HSE06 predicts that BiSb3SeTe5 (space group #8) has a computed minimum direct band gap of 0.398 eV.

MACE-MPA-0 (machine-learned potential) predicts that Mo5Sc (space group #12) (at 12 GPa) has a volume per atom of 15.7 Å³/atom.

HSE12 gives TiZnSi (space group Cmcm) a density of electronic states g(E) within roughly 0.2 eV on either side of the Fermi level of 0.400 states/eV per atom.

GW (G0W0@LDA) gives CsH2I (space group Pmmn) (+1.6% biaxial strain in the (001) plane) a computed minimum direct band gap of 6.583 eV.

GGA-PBEsol predicts that BeOsGe (space group I4mm) has a shear modulus (VRH average) of 169.8 GPa, an E_VRH of 409.4 GPa, an elastic stiffness coefficient c11 of 427.1 GPa, an elastic stiffness coefficient c12 of 129.9 GPa and an elastic stiffness coefficient c13 of 125.5 GPa.

r²SCAN predicts that Mn4Fe2Si5Ge (space group Imm2) has a mean interatomic distance between silicon and its 6 nearest neighbouring atoms of 2.438 Å.

GGA-PBEsol gives InGaZnO4 (space group R3m) (-4.5% uniaxial strain along [11-20]) a lowest optical phonon frequency at Γ (imaginary shown as negative) of 81.90 1/cm.

HSE06 gives ordered Ba0.25Ca0.75Te (space group #123) (at 2 GPa) a computed E_gap of 2.06 eV.

r²SCAN predicts that AgCa2GaRh (space group #44) has a volume per atom of 22.0 Å³/atom.

GGA-PBEsol gives stannite Cu2GeS4Zn (space group #121) (+2.4% uniaxial strain along [001]) a volume per atom of 18.3 Å³/atom.

HSE06 gives MnRu2Bi (space group Fm-3m) (on the lattice of MnRu2Sb) a total magnetic moment per atom of 1.07 μ_B/atom.

HSE06 gives AsSr4 (space group #221) a polycrystalline longitudinal elastic wave velocity vl of 3.475 km s⁻¹, an aggregate shear-wave velocity VS of 1.964 km s⁻¹ and an elastic Debye temperature θD of 179.3 K.

r²SCAN predicts that wurtzite-derived Mg2N3P (+0.5% uniaxial strain along [001]) has an a-axis length of 9.713 Å, a cell length b of 5.644 Å, a lattice parameter c of 4.731 Å, a mass per unit volume of 3.114 g cm⁻³, an avg. NN distance rNN of 1.780 Å and a shortest P–X distance (X in the first shell) of 1.617 Å. Measurements on Mg2N3P (Cmc21) find a = 9.759, b = 5.635, c = 4.743 Å (diffraction, on the paper's own axes).

TASK gives MgPb2SnTe4 (space group #10) a computed minimum direct band gap of 1.034 eV.

r²SCAN predicts that Co3NiTa2 (space group #166) has a volume per atom of 12.4 Å³/atom.

LDA predicts that Al2CF2 (space group #164) (remark: without LO-TO splitting) has a highest Γ-point phonon frequency of 793 1/cm.